Compound, Symmetry, System, Method, Remark, Result, experiment
Mg2Si, Fm-3m, -1.2% uniaxial strain along [111], r2SCAN meta-GGA, -, unit-cell parameter a 6.311 Å; theoretical density 2.027 g/cm³; mean nearest-neighbour distance 2.712 Å; minimum first-shell distance around Mg 2.712 Å; longest Mg bond length in the first coordination shell 2.740 Å; strain averaged over the two transverse directions 0.202 %, "unstrained Mg2Si (Fm-3m): density = 1.95 g/cm³; unstrained Mg2Si (antifluorite, Fm-3m): a = 6.338 Å (298 K)"
tetragonal C₂HfTa, "P4/mmm, tetragonal", -, DFT (PBEsol), -, theoretical E_gap 0.00 eV, -
rhombohedral AlInO₃, "R3m, rhombohedral", -, rSCAN, -, average volume per atom 10.8 Å³/atom, -
wurtzite CSi, -, "(0001) biaxial strain, ε = +1.6%", PBE+D3(BJ), -, average volume per atom 10.7 Å³/atom, unstrained CSi (P63mc): volume = 10.34 Å³/atom (diffraction)
hexagonal CHfMoNb, "P-6m2, hexagonal", -, SevenNet-0 (machine-learned potential), -, elastic stiffness c44 29.37 GPa; Poisson's ratio νH in the Hill approximation 0.384; polycrystalline longitudinal sound velocity 4.666 km s⁻¹; polycrystalline transverse sound velocity 2.025 km s⁻¹; θD^el 271.9 K, -
trigonal Al₂As₃In, "P3m1, trigonal", -, DFT (PBEsol), without LO-TO splitting, maximum zone-center phonon frequency (no LO-TO splitting) 363 cm-1, -
dolomite (C₂CaMgO₆), -, at 8 gigapascals, DFT (PBEsol), without LO-TO splitting, maximum zone-center phonon frequency (no LO-TO splitting) 1483 cm-1, "C2CaMgO6 (R-3) at ambient pressure: highest zone-centre phonon = 1441 cm⁻¹ (295 K, Raman)"
cubic AgRh₃, "Pm-3m, cubic", -, DFT (PBEsol), -, enthalpy of mixing ΔH_mix with respect to pure Fm-3m rhodium and Fm-3m silver 297.8 meV per atom; Voigt–Reuss–Hill shear modulus 96.73 GPa; modulus of elasticity (Hill average) 255.3 GPa; maximum zone-centre vibrational frequency of the computational cell 230.7 cm-1; Poisson's ratio νH in the Hill approximation 0.320; polycrystalline longitudinal sound velocity 5.484 km s⁻¹, -
2H-SnS2, P-3m1, -0.5% biaxial strain in the (0001) plane, PBEsol+D3(BJ), -, CBM effective mass 0.36 mₑ, -
D022 Al₃V, -, "(001) biaxial strain, ε = +2%", MACE-MPA-0 (machine-learned potential), -, energy relative to the unstrained structure 9.162 meV per atom; average in-plane stress (σxx + σyy)/2 (tensile > 0) 4.907 GPa, -
tetragonal ordered Hf₀.₅Zr₀.₅C, "P4/mmm, tetragonal", -, DFT-LDA, -, DOS near EF (about ±0.4 eV) 0.152 states/eV per atom, -
NbP, P-6m2, -, DFT (PBEsol), -, theoretical density 6.606 g/cm³; mean nearest-neighbour distance 2.523 Å; unit-cell parameter a 3.291 Å; unit cell dimension c 3.320 Å; average distance from the P site to its 6 nearest neighbors 2.523 Å, NbP (α): density = 6.4 g/cm³ (X-ray)